{"compound": "ZnLi₂GeSe₄", "space_group": "Pc", "method": "DFT (r2SCAN)", "maximum phonon frequency [cm^-1]": 376, "highest long-wavelength LO phonon frequency ω_LO [cm^-1]": 376, "phonon band center [cm^-1]": 192, "Debye temperature from the mean phonon frequency [K]": 369, "largest phonon band gap [cm^-1]": 43, "ZPE [meV/atom]": 35.8}
{"compound": "PbZrO3", "space_group": "Cm", "method": "DFT (r2SCAN)", "maximum phonon frequency [cm^-1]": 788, "highest long-wavelength LO phonon frequency ω_LO [cm^-1]": 760, "phonon band center [cm^-1]": 276, "Debye temperature from the mean phonon frequency [K]": 529, "largest phonon band gap [cm^-1]": 100, "ZPE [meV/atom]": 51.3}
{"compound": "BaMoO₃ (barium molybdenum oxide)", "space_group": "C222₁", "method": "r2SCAN+U", "maximum phonon frequency [cm^-1]": 728, "highest long-wavelength LO phonon frequency ω_LO [cm^-1]": 717, "phonon band center [cm^-1]": 296, "Debye temperature from the mean phonon frequency [K]": 568, "largest phonon band gap [cm^-1]": 0, "ZPE [meV/atom]": 55.1}
{"compound": "beta-TeO₂", "method": "r2SCAN+rVV10", "maximum phonon frequency [cm^-1]": 773, "highest long-wavelength LO phonon frequency ω_LO [cm^-1]": 773, "phonon band center [cm^-1]": 329, "Debye temperature from the mean phonon frequency [K]": 632, "largest phonon band gap [cm^-1]": 50, "ZPE [meV/atom]": 61.3, "measured": "TeO2 (P43212): Debye temperature 231.9 K (single crystal, 303 K, from elastic constants, resonant ultrasound elastic constants)"}
{"compound": "Mg2CdZn2Te5", "space_group": "I-4m2", "method": "r2SCAN+rVV10", "maximum phonon frequency [cm^-1]": 302, "highest long-wavelength LO phonon frequency ω_LO [cm^-1]": 302, "phonon band center [cm^-1]": 135, "Debye temperature from the mean phonon frequency [K]": 259, "largest phonon band gap [cm^-1]": 50, "ZPE [meV/atom]": 25.1}
{"compound": "Y₂Ni₂In intermetallic", "space_group": "Cmmm", "method": "DFT (r2SCAN)", "maximum phonon frequency [cm^-1]": 219, "phonon band center [cm^-1]": 131, "Debye temperature from the mean phonon frequency [K]": 251, "largest phonon band gap [cm^-1]": 0, "ZPE [meV/atom]": 24.3, "specific heat c_v at 298 K [J g⁻¹ K⁻¹]": 0.293}
{"compound": "K₃ZnH₅ (potassium zinc hydride)", "space_group": "I4/mcm", "method": "DFT (r2SCAN)", "maximum phonon frequency [cm^-1]": 1587, "phonon band center [cm^-1]": 507, "Debye temperature from the mean phonon frequency [K]": 973, "largest phonon band gap [cm^-1]": 708, "ZPE [meV/atom]": 94.4, "specific heat c_v at 298 K [J g⁻¹ K⁻¹]": 0.792}
{"compound": "pyrochlore Y₂Ge₂O₇", "method": "DFT (r2SCAN)", "maximum phonon frequency [cm^-1]": 777, "phonon band center [cm^-1]": 388, "Debye temperature from the mean phonon frequency [K]": 743, "largest phonon band gap [cm^-1]": 0, "ZPE [meV/atom]": 72.1, "specific heat c_v at 298 K [J g⁻¹ K⁻¹]": 0.465}
{"compound": "K₂MoS₄ (potassium molybdenum sulfide)", "space_group": "Pnma", "method": "r2SCAN+rVV10", "maximum phonon frequency [cm^-1]": 517, "highest long-wavelength LO phonon frequency ω_LO [cm^-1]": 517, "phonon band center [cm^-1]": 186, "Debye temperature from the mean phonon frequency [K]": 357, "largest phonon band gap [cm^-1]": 251, "ZPE [meV/atom]": 34.6}
{"compound": "C₃F₄", "space_group": "Pbcn", "method": "r2SCAN+rVV10", "maximum phonon frequency [cm^-1]": 1998, "highest long-wavelength LO phonon frequency ω_LO [cm^-1]": 1998, "phonon band center [cm^-1]": 580, "Debye temperature from the mean phonon frequency [K]": 1112, "largest phonon band gap [cm^-1]": 598, "ZPE [meV/atom]": 107.8}
{"compound": "Ba₃CoRu₂O₉ (barium cobalt ruthenium oxide)", "space_group": "P-3m1", "method": "r2SCAN+U", "maximum phonon frequency [cm^-1]": 713, "phonon band center [cm^-1]": 302, "Debye temperature from the mean phonon frequency [K]": 580, "largest phonon band gap [cm^-1]": 51, "ZPE [meV/atom]": 56.2, "specific heat c_v at 298 K [J g⁻¹ K⁻¹]": 0.375}
{"compound": "CuNO₃", "space_group": "R-3c", "method": "DFT (r2SCAN)", "maximum phonon frequency [cm^-1]": 1354, "highest long-wavelength LO phonon frequency ω_LO [cm^-1]": 1340, "phonon band center [cm^-1]": 470, "Debye temperature from the mean phonon frequency [K]": 902, "largest phonon band gap [cm^-1]": 312, "ZPE [meV/atom]": 87.5}
{"compound": "CuAuF₅ (copper gold fluoride)", "space_group": "C2/c", "method": "r2SCAN+rVV10", "maximum phonon frequency [cm^-1]": 634, "highest long-wavelength LO phonon frequency ω_LO [cm^-1]": 634, "phonon band center [cm^-1]": 281, "Debye temperature from the mean phonon frequency [K]": 539, "largest phonon band gap [cm^-1]": 0, "ZPE [meV/atom]": 52.3}
{"compound": "TlHP2O7", "space_group": "P21/c", "method": "DFT (r2SCAN)", "maximum phonon frequency [cm^-1]": 3432, "highest long-wavelength LO phonon frequency ω_LO [cm^-1]": 3432, "phonon band center [cm^-1]": 592, "Debye temperature from the mean phonon frequency [K]": 1135, "largest phonon band gap [cm^-1]": 2148, "ZPE [meV/atom]": 110.0}
{"compound": "InAgSeS", "space_group": "Cc", "method": "r2SCAN+rVV10", "maximum phonon frequency [cm^-1]": 335, "highest long-wavelength LO phonon frequency ω_LO [cm^-1]": 335, "phonon band center [cm^-1]": 148, "Debye temperature from the mean phonon frequency [K]": 284, "largest phonon band gap [cm^-1]": 40, "ZPE [meV/atom]": 27.5}
{"compound": "D019 InTi₃", "method": "DFT (r2SCAN)", "maximum phonon frequency [cm^-1]": 271, "phonon band center [cm^-1]": 182, "Debye temperature from the mean phonon frequency [K]": 350, "largest phonon band gap [cm^-1]": 0, "ZPE [meV/atom]": 33.9, "specific heat c_v at 298 K [J g⁻¹ K⁻¹]": 0.360}